Computed values

K2ReI6 (space group Fm-3m)
functional: AM05
largest local spin magnetic moment μ_spin: 2.003 μ_B

IrCdSr3O6 (space group R-3c, no. 167), (0001) biaxial strain, ε = +1.6%
functional: DFT-PBE
largest local spin magnetic moment μ_spin: 0.550 μ_B

HfFe3Rb2F12 (space group C2/m, no. 12)
functional: PBE+U
largest local spin magnetic moment μ_spin: 3.780 μ_B

CdCl2-type NiCl2, (0001) biaxial strain, ε = +1%
functional: rev-vdW-DF2
largest local spin magnetic moment μ_spin: 1.426 μ_B
elastic strain energy: 1.094 meV per atom
mean in-plane stress σ_∥ (positive = tensile): 1.171 GPa
experimental value: unstrained NiCl2 (R-3m): ordered moment = 2.11 μB (for Ni)

V2FeRb3O8 (space group P-3m1, no. 164)
functional: DFT-r2SCAN
largest local spin magnetic moment μ_spin: 4.150 μ_B

Cu2SrB2O6 (space group I4/mcm, no. 140)
functional: mBJ
remark: not the ground state; doubtful
largest local spin magnetic moment μ_spin: 0.755 μ_B

MnMgTe2 (space group P-4m2, no. 115), +2.4% [001] uniaxial strain
functional: DFT (LDA)
largest local spin magnetic moment μ_spin: 3.989 μ_B

Pt3RhO8 (space group P2/m, no. 10)
functional: HSE03
largest local spin magnetic moment μ_spin: 0.402 μ_B

Ni2V3NaO8 (space group Cm, no. 8)
functional: DFT-r2SCAN
largest local spin magnetic moment μ_spin: 1.670 μ_B

brezinaite (Cr3S4)
functional: DFT-HSE06
remark: not the ground state
largest local spin magnetic moment μ_spin: 3.288 μ_B
experimental value: ordered moment = 2.3 μB (monoclinic, for Cr, neutron diffraction)

CdMnCl4, sheet, +2% uniaxial strain in its plane, at right angles to a shortest lattice vector
functional: DFT-PBE
largest local spin magnetic moment μ_spin: 4.462 μ_B
elastic strain energy: 1.378 meV per atom
uniaxial stress (tension positive): 0.543 N/m

MnS2 (space group Pnnm, no. 58), (001) biaxial strain, ε = +3%
functional: RPBE
largest local spin magnetic moment μ_spin: 1.476 μ_B
experimental value: unstrained MnS2 (Pa-3): ordered moment = 5 μB (for Mn, 4.2 K)

AlCrO2Cl2 (space group Pmm2, no. 25), +1.5% [010] uniaxial strain
functional: SCAN
largest local spin magnetic moment μ_spin: 2.730 μ_B

NaV2O5 (space group Pmmn), at 3 GPa
functional: DFT-PBE
largest local spin magnetic moment μ_spin: 0.533 μ_B

VHfN2F2 (space group Pm, no. 6)
functional: HSE03
largest local spin magnetic moment μ_spin: 0.920 μ_B

MnBa2S3 (space group P-6, no. 174)
functional: DFT-PBE
largest local spin magnetic moment μ_spin: 4.191 μ_B
experimental value: MnBa2S3 (orthorhombic Pnma): ordered moment = 3.38 μB (single crystal, for Mn, 4 K, single-crystal neutron diffraction)